First-principles data

Calculations on BaInPdCd (No. 160) with GAM yield a formation energy from the elements of -0.3 eV/atom. Calculations on AuAsTe4 (C2/m) with PET-OMat-S (machine-learned potential) yield a bulk modulus B$_0$ of 23 GPa. Calculations on GaAl$_2$As$_2$Bi (No. 8) with DFT (r2SCAN) yield an average nearest-neighbor distance at the 4-coordinate Bi site of 2.703 Å. Calculations on Sn$_6$S$_3$Te$_2$Se (No. 8) with DFT (r2SCAN) yield a bulk modulus B$_0$ of 27 GPa. Calculations on Mo4W (P-1) with PBEsol+DMFT yield a largest long-lived d-shell local moment in the paramagnetic state of 0.066 μB, a highest instantaneous on-site magnetic moment of the d electrons of 1.740 μB and a ratio of the quasiparticle effective mass to the band mass of 1.081. With DFT (r2SCAN), we obtain for BeZn$_4$SeTe$_4$ (No. 160) a conduction-band effective mass of 0.17 m0. With PET-OMat-S (machine-learned potential), we obtain for Ca$_2$YS$_3$ (No. 164) a formation energy from the elements of -2.1 eV/atom. With DFT (r2SCAN), we obtain for MgAs$_2$O$_6$ (No. 12) (lattice fixed to that of MgV$_2$O$_6$) an average distance from each atom to its closest neighbor of 1.743 Å and an average nearest-neighbor distance at the 5-coordinate As site of 1.817 Å. Calculations on NiSn (No. 59) with DFT (LDA) yield a calculated E$_{gap}$ of 0.0 eV. With SOGGA, we obtain for aluminum phosphate (No. 4) (biaxial ε$_∥$ = +2.4%, (001) plane) an average volume per atom of 16 Å3/atom. In experiments on unstrained AlPO4 (P3121), the volume is 12.86 Å³/atom (diffraction). Calculations on nitratine (sodium nitrate) with hybrid DFT (HSE06) yield a calculated E$_{gap}$ of 5.1 eV. With DFT-PBEsol, we obtain for Cs4AuI2Cl (P2/m) an average volume per atom of 49 Å3/atom. Calculations on Mg$_5$Se$_2$Te$_3$ (No. 119) with HISS yield a bulk modulus B$_0$ of 43 GPa. Calculations on CaCu$_3$ (No. 166) with PET-OMat-S (machine-learned potential) yield a formation energy from the elements of -0.1 eV/atom. Calculations on Pt$_6$Ag$_2$B (No. 225) with optB86b-vdW (remark: doubtful) yield a density of electronic states g(E) within roughly 0.2 eV on either side of the Fermi level of 0.871 states/eV per atom. Calculations on V$_5$In (No. 65) with DFT (r2SCAN) yield a density of electronic states g(E) within roughly 0.2 eV on either side of the Fermi level of 0.749 states/eV per atom, a Drude plasma energy ħω_p averaged over directions of 3.160 eV and a ρ$_{0λ}$ averaged over transport directions of 14.50 10⁻¹⁶ Ω m². Calculations on BaRh$_3$B$_2$ (No. 191) (biaxial ε$_∥$ = +1%, (0001) plane) with DFT (r2SCAN) yield a lowest optical-branch frequency at the BZ center (negative for an imaginary mode) of 81.01 1/cm. Calculations on monoclinic Bi2Sb2SSeTe4 (Cm, #8) (-1% uniaxial strain parallel to [001]) with HSE06+D3(BJ) yield a calculated E$_{gap}$ of 0.8 eV. Calculations on AlGa$_2$NAs$_2$ (No. 44) with DFT (r2SCAN) yield a ρ of 5.067 g/cc, an average distance from each atom to its closest neighbor of 2.216 Å, a lattice parameter a of 3.703 Å, a cell parameter along the b axis of 3.777 Å, a lattice parameter c of 15.48 Å and an average nearest-neighbor distance at the 2-coordinate Al site of 2.018 Å. Calculations on LaRuCuB$_2$ (No. 119) with hybrid DFT (HSE06) yield a lowest optical-branch frequency at the BZ center (negative for an imaginary mode) of 94.07 1/cm. With DFT (r2SCAN), we obtain for MgZn2O3 (Pmn21) a ρ of 4.760 g/cc, an average distance from each atom to its closest neighbor of 1.967 Å, a lattice parameter a of 3.225 Å, a cell parameter along the b axis of 9.646 Å, a lattice parameter c of 4.554 Å and an average nearest-neighbor distance at the 4-coordinate O site of 1.972 Å. Calculations on TiRu (No. 123) with DFT (r2SCAN) yield a room-temperature resistivity of 5 μΩ·cm. Calculations on FeRuB$_2$ (No. 44) with DFT-PBEsol yield a bulk modulus B$_0$ of 298 GPa. With rev-vdW-DF2, we obtain for Sr$_4$As$_2$ClBr (No. 10) (biaxial ε$_∥$ = +1%, (100) plane) a calculated minimum direct band gap of 1.155 eV.